crystal; symmetry; system; experimental value; functional; remark; result
Be3SSe2TeZn; Cm; -; -; PBE; -; smallest interatomic separation 2.180 angstrom
ordered LiZnAs0.75P0.25; P-43m; -; -; MACE-MPA-0 (machine-learned potential); -; "transverse acoustic velocity v_T in polycrystalline form 2.864 km s⁻¹; Debye temperature from elastic constants 366.4 K"
tungsten molybdenum silicide (WMo2Si6); C222; (001)-oriented surface, 13.2 Å thick layer; -; PET-MAD-S 1.6 (machine-learned potential); -; E_surf 1.76 J/m²
zincblende Si0.5Ge0.5 (110) surface; -; H-terminated 9.8 Å slab; -; PBE0@PBE; -; E_vac − E_CBM 2.84 eV
NiCuAl3; P3m1; -; -; EAM (force field); -; atomic volume 15.9 Å3/atom
wurtzite zinc oxide (10-10) surface; P63mc; 8.4 Å thick layer; -; PBE+D3(BJ); doubtful: it includes the strain energy of another functional's geometry; E_surf 1.18 J/m²
gallium scandium nitride (Ga2ScN3); P63mc; C-for-N substitution (next to 3 Ga and 1 Sc), on 1 of 24 sublattice sites; -; vdW-DF-cx; -; "total magnetization of the cell 1 μ_B; max. atomic spin moment m_s 0.334 μ_B"
PtSeTe (11-20) surface; P3m1; 3.9 Å thick layer; -; PBEsol; -; E_surf 0.72 J/m²
ordered Na0.5Li0.5H2N; Fdd2; -; -; PET-OMAD-S (machine-learned potential); -; Debye temperature from elastic constants 515.5 K
Al6AsSb5; Pm; neutral Sb-site vacancy (site 2 of 5), 24-atom host supercell, chemical potentials taken from the elemental phases; -; PET-OMat-S (machine-learned potential); -; E_f 3.27 eV
ordered Mg0.5Cd0.5Te; P-4m2; Ag-for-Mg substitution, on 1 of 8 sublattice sites; -; TPSS; -; "computed largest energy gap near the Fermi level 1.541 eV; computed gap between the highest occupied and lowest unoccupied levels 0.000 eV"
ordered Hf1.75Ti0.25CN; Pmm2; neutral N self-interstitial, 32-atom supercell; -; r2SCAN+rVV10; -; electronic DOS in a window of about ±0.4 eV centered on the Fermi energy 0.216 states/eV per atom
ordered Zr0.75Ti0.25S2; -; two-dimensional (2D) nanosheet; -; SCAN; -; VBM depth below vacuum 6.67 eV
BiGe2SbTe5 (010) surface; Cm; 12.1 Å thick layer; -; LDA; -; E_vac − E_CBM 4.29 eV
CaCl2-type titanium dioxide; -; H-for-O substitution, 12.5% H doping, -1.5% biaxial strain in the (100) plane; -; LDA; -; "total magnetization of the cell 0.935 μ_B; max. atomic spin moment m_s 0.401 μ_B"
titanium molybdenum nitride (TiMoN); I41md; (110)-oriented surface, 7.4 Å thick layer; -; vdW-DF-C09; -; computed E_g 0.00 eV
ordered Sb2S1.5Te1.5; -; two-dimensional (2D) nanosheet; -; HSE06@PBE; -; VBM depth below vacuum 5.54 eV
monoclinic InSe; C2/m; sheet, 2 layers; -; PBE+D3; -; VBM depth below vacuum 5.49 eV
ordered Hf0.25Zr0.75O2; Amm2; neutral O-site vacancy (site 3 of 6), 24-atom host supercell, chemical potentials taken from the elemental phases; -; LDA; doubtful: it includes the strain energy of another functional's geometry; E_f 6.89 eV
molysite (ferric chloride); R-3; two-dimensional (2D) nanosheet, 1 ML; -; rVV10; not the ground state; "avg. NN distance r_NN 2.413 angstrom; thickness excluding van der Waals radii 2.777 angstrom; lattice parameter along the a axis 6.125 angstrom"
cubic indium nitride; -; neutral N-site vacancy, 32-atom host supercell, N-rich regime; -; r2SCAN; doubtful; E_f 1.76 eV
ZrO2; P42/nmc; -; band gap 5.8 eV (tetragonal); HSE06; -; computed E_g 5.70 eV
MoS2Se2Ta; P3m1; -; -; rev-vdW-DF2; doubtful; electronic DOS in a window of about ±0.4 eV centered on the Fermi energy 0.352 states/eV per atom
ordered GaTe0.5Se0.5; P-3m1; two-dimensional (2D) nanosheet, layer count 2; -; PBE+D3(BJ); -; E_vac − E_CBM 4.32 eV
ThCr2Si2-type Ba122 (101) surface; -; 11.4 Å thick layer; BaFe2As2 (122-type iron arsenide, I4/mmm): work function 1.8 eV ((001) face, photoemission spectroscopy); PBEsol; doubtful; E_vac − E_F 4.19 eV
alpha-Pb3V2O8; C2; -; -; PBE; -; "computed largest energy gap near the Fermi level 2.662 eV; computed gap between the highest occupied and lowest unoccupied levels 2.662 eV"
cubic scandium nitride (001) surface; -; 13.4 Å thick layer; -; LDA; doubtful: it includes the strain energy of another functional's geometry; E_surf 1.51 J/m²
3R-NbS2; R3m; sheet, 3 layers; -; LDA; -; E_vac − E_F 6.37 eV
zirconium tin selenide (ZrSnSe4); C2/m; -; -; PBE+D3(BJ); without LO-TO splitting; top zone-centre optical mode 244 1/cm
TaWMo2 intermetallic; Cmm2; -; -; LDA; -; "electronic DOS in a window of about ±0.2 eV centered on the Fermi energy 0.447 states/eV per atom; mean Fermi speed 6.945 10⁵ m/s"
MnAlGe; -; (100) film, about 10 Å thick; -; PBE; -; "lattice parameter along the a axis 3.891 angstrom; lattice parameter b 5.922 angstrom; avg. NN distance r_NN 2.510 angstrom; thickness excluding van der Waals radii 8.138 angstrom"
TiNbCuAl5 intermetallic; P4/mmm; Hf-for-Nb substitution, on 1 of 4 sublattice sites; -; r2SCAN; -; "lattice parameter along the a axis 3.822 angstrom; cell parameter along the c axis 8.559 angstrom; average distance from the impurity site to the 12 nearest atoms 2.889 angstrom; ΔV/V (per-atom volumes) 1.300 %"